Mg3W2B10 (space group C2/m) was studied in DFT-PBE, where its crystallographic density Dx equals 6.77 g/cm³, its E_coh equals 5.84 eV/atom and its Fermi-level density of states equals 0.16 per eV per atom. hexagonal SrCdGe (space group P6_3/mmc, No. 194) (without spin polarization) was studied in DFT-r2SCAN, where its modulus of rigidity equals 34 GPa and its Young's modulus of elasticity equals 81 GPa. cubic La4Ni3 (space group I-43d, No. 220) was studied in DFT-PBEsol, where its net magnetization equals 0.00 μB/atom. Within DFT-HSE06, monoclinic NaBiO2 (space group Cc, No. 9) is found to have a computed minimum vertical gap between the valence and conduction bands of 2.26 eV. Within DFT-r2SCAN, GdYbON (space group R3m) is found to have a formation energy per atom of -2.50 eV/atom. Within DFT-r2SCAN, LuZnAl (space group P63mc) is found to have a net magnetization of 0.00 μB/atom. rhombohedral Mg2MnWO6 (space group R3, No. 146) was studied in DFT-HSE06, where its largest local moment equals 4.10 Bohr magnetons, its Js equals 0.00 T and its E(lowest non-FM order) − E(FM) equals -6 meV per magnetic atom. Within DFT-r2SCAN, tetragonal KNaSiF6 (space group P4/nmm, No. 129) is found to have a volume of 14.4 Å^3/atom. Experimentally, KNaSiF6 (Pnma) has a volume of 13.94 Å³/atom (diffraction). Within r²SCAN+rVV10, monoclinic HgGa2Te4 (space group C2/m, No. 12) is found to have a crystallographic density Dx of 6.40 g/cm³, a formation energy ΔEcp relative to the most competing phases of 52 meV per atom and an E_coh of 2.70 eV/atom. Experimentally, HgGa2Te4 (phase not stated) has a density of 6.481 g/cm³ (X-ray diffraction). Within DFT-r2SCAN, tetragonal Cs3CdH5 (space group I4/mcm, No. 140) is found to have a computed bandgap energy of 3.06 eV. Within DFT-HSE06, orthorhombic AgNiF3 (space group Cmcm, No. 63) is found to have a Heyd–Scuseria–Ernzerhof (HSE06) energy gap Eg of 3.72 eV. hexagonal TiSiO4 (space group P6_3mc, No. 186) was studied in DFT-r2SCAN, where its net magnetization equals 0.00 μB/atom. Within DFT-PBE, hexagonal SrCuAs (space group P6_3/mmc, No. 194) is found to have a formation energy per atom of -0.81 eV/atom. Fe2IrO6 (space group P42/mnm) was studied in r²SCAN+U, where its largest local moment equals 3.84 Bohr magnetons, its Js equals 0.00 T, its magnitude of the spin polarization at the Fermi level equals 0.0 % and its E(lowest non-FM order) − E(FM) equals -4 meV per magnetic atom. Within r²SCAN0, calcite-type AlBO3 is found to have a computed minimum vertical gap between the valence and conduction bands of 9.52 eV, a crystallographic density Dx of 3.67 g/cm³ and a formation energy ΔEcp relative to the most competing phases of 1 meV per atom. rhombohedral Mg3NbB6 (space group R3m, No. 160) was studied in DFT-r2SCAN, where its net magnetization equals 0.00 μB/atom. Within DFT-r2SCAN, Ba3Tc3As2O12 (space group P31m) is found to have a net magnetization of 0.00 μB/atom. orthorhombic CsCr2F6 (space group Imma, No. 74) was studied in r²SCAN+U+rVV10 (remark: the magnetic order is undecided), where its largest local moment equals 3.08 Bohr magnetons, its Js equals 0.58 T and its E(lowest non-FM order) − E(FM) equals 1 meV per magnetic atom. Ca4MnO5 (space group R-3m) was studied in r²SCAN+U, where its crystallographic density Dx equals 3.72 g/cm³ and its formation energy ΔEcp relative to the most competing phases equals 15 meV per atom. Within r²SCAN+rVV10, triclinic Cs2C7N10 (space group P1, No. 1) is found to have a volume of 14.6 Å^3/atom. Within DFT-r2SCAN, wurtzite LiF is found to have a volume of 9.8 Å^3/atom. When LiF (Fm-3m) is measured, the volume is 8.17 Å³/atom (diffraction). Within DFT-HSE06, trigonal Cr3TeIBr6 (space group P3m1, No. 156) is found to have a computed minimum vertical gap between the valence and conduction bands of 2.31 eV. trigonal Sr3Au2Zn2As4 (space group P-3m1, No. 164) was studied in DFT-r2SCAN, where its volume equals 24.0 Å^3/atom. Within DFT-r2SCAN, monoclinic Cu3Rh4O8 (space group C2/m, No. 12) is found to have a largest local moment of 0.15 Bohr magnetons, a Js of 0.06 T, a magnitude of the spin polarization at the Fermi level of 77 % and an E(lowest non-FM order) − E(FM) of 6 meV per magnetic atom.